In experiments on Ru (P63/mmc), the density is 12.2 g/cm³ (at STP). When face-centered cubic elemental ruthenium is calculated with PBE (remark: doubtful), the density is 12.14 g/cm³. When Sm2Sc2Ni7Si2 (space group Pbam) is calculated with PBE, the formation energy is -0.6 eV/atom. We ran PBEsol on NiCoFe (space group Imm2) (-1% [100] uniaxial strain) and found that its density of states within about 0.2 eV of the Fermi level is 1.121 states/eV per atom, its mean Fermi velocity is 2.484 10⁵ m/s, its spin polarisation near the Fermi level is -64.79 %, its largest spin moment on one atom is 2.477 μB, its energy relative to the unstrained cell is 0.837 meV/atom and its uniaxial stress, positive in tension is -2.461 GPa. When ZnCuO2 (space group P-4m2) is calculated with PBE, the net magnetic moment is 0.2 μB/atom. We ran PBE on AlCuIr (space group C2/m) (under an applied pressure of 4 GPa) and found that its volume is 13 Å³/atom. When Ga4PAs2Sb (space group Cm) (lattice fixed to that of In4PAs2Sb) is calculated with PBEsol, the mean distance to the nearest neighbour is 2.589 Å and the mean distance from the Ga site to its 4 nearest neighbours is 2.662 Å. When B2NAs (space group P-6m2) (lattice fixed to that of B2NP) is calculated with mBJ, the hole mass (harmonic mean over directions) is 0.072 m_e. When CuCoNb2 (space group P4/mmm) is calculated with PBEsol, the density of states within about 0.2 eV of the Fermi level is 0.830 states/eV per atom, the mean Fermi velocity is 3.388 10⁵ m/s, the spin polarisation near the Fermi level is 6.04 % and the largest spin moment on one atom is 1.393 μB. We ran PBEsol on Si2C3 (space group I-4m2) (-1.2% [001] uniaxial strain) (remark: without LO-TO splitting) and found that its highest zone-center phonon frequency is 1016 cm-1. When Ta2O5 (space group Cmmm) (-1% uniaxial strain along [010]) is calculated with PET-OMAD-S (machine-learned potential), the energy relative to the unstrained cell is 1.071 meV/atom and the uniaxial stress, positive in tension is -2.506 GPa. When WNa3N3 (space group Cc) is calculated with PBE, the shortest distance from Na to its first shell of neighbours is 2.362 Å and the longest distance from Na to its first shell of neighbours is 2.709 Å. We ran LDA on Al3GaN4 (space group P-43m) and found that its formation energy is -1.5 eV/atom. When Fe6Co5Ni (space group Cmmm) (-1% biaxial strain in the (100) plane) is calculated with PBE, the longest distance from Ni to its first shell of neighbours is 2.470 Å and the strain normal to the (100) plane is 1.402 %. We ran PBEsol on ScBi2AlO6 (space group R3) (remark: without LO-TO splitting) and found that its highest zone-center phonon frequency is 589 cm-1. When a free-standing 2D crystal of HfSTe (+0.5% equibiaxial in-plane strain) is calculated with MACE-MPA-0 (machine-learned potential), the lowest optical phonon at the zone centre (negative if imaginary) is 96.24 cm⁻¹. We ran GFN1-xTB (tight binding) on Al4PAs3 (space group Pmm2) and found that its elastic Debye temperature is 352.7 K. We ran PBE on InScN2 (space group P4/mmm) and found that its mean electron effective mass is 0.09 m_e. We ran LDA on Al4Se3S (space group P3m1) and found that its volume is 23 Å³/atom. We ran PET-MAD-S 1.6 (machine-learned potential) on TiNbCGe (space group R3m) and found that its lowest optical phonon at the zone centre (negative if imaginary) is 113.6 cm⁻¹. When Sb2Sc5N7 (space group I-4m2) is calculated with PW91, the volume is 16 Å³/atom. We ran SevenNet-l3i5 (machine-learned potential) on SnGeSi2O8 (space group P2/m) (+1.5% biaxial strain in the (001) plane, other dimensions held) and found that its energy relative to the unstrained cell is 7.223 meV/atom and its mean in-plane stress, positive in tension is 7.951 GPa. Experimentally, ZnLa (Pm-3m) has a volume of 26.37 Å³/atom (diffraction). When ZnLa (space group Pm-3m) is calculated with PBEsol, the volume is 25 Å³/atom. When Os3NiSb3As5 (space group Pm) is calculated with PET-OMat-S (machine-learned potential), the volume is 19 Å³/atom. We ran PBE on NbW2Si6 (space group Fmmm) (+2% uniaxial strain along [001]) and found that its density of states within about 0.2 eV of the Fermi level is 0.271 states/eV per atom. We ran PBE+D3(BJ) on NbMoS4 (space group P-6m2) (+3% biaxial strain in the (0001) plane) and found that its theoretical band gap is 0.0 eV. We ran HSE06 on a free-standing 2D crystal of ScAsSe2Te (remark: doubtful: the step to a band edge, which was taken from another method's bands, may not hold here) and found that its theoretical band gap is 1.9 eV. When Al2GeSiO7 (space group Cm) is calculated with optB88-vdW, the mean electron effective mass is 0.47 m_e. We ran PET-MAD-S 1.6 (machine-learned potential) on Sn3SiGe4 (space group P3m1) (+1.5% isotropic strain within the (0001) plane) and found that its energy relative to the unstrained cell is 4.308 meV/atom and its mean in-plane stress, positive in tension is 1.663 GPa. When a free-standing 2D crystal of SnSSe is calculated with HSEsol, the theoretical smallest direct gap is 1.156 eV. We ran PET-OMat-S (machine-learned potential) on In2GaP3 (space group Imm2) and found that its formation energy is -0.3 eV/atom. When SrAl2SnO6 (space group I-42m) is calculated with r²SCAN (remark: without LO-TO splitting), the highest zone-center phonon frequency is 766 cm-1. When Co2FeAl (space group Fm-3m) is calculated with r²SCAN (remark: doubtful), the density of states within about 0.2 eV of the Fermi level is 0.297 states/eV per atom and the spin polarisation near the Fermi level is 25.52 %.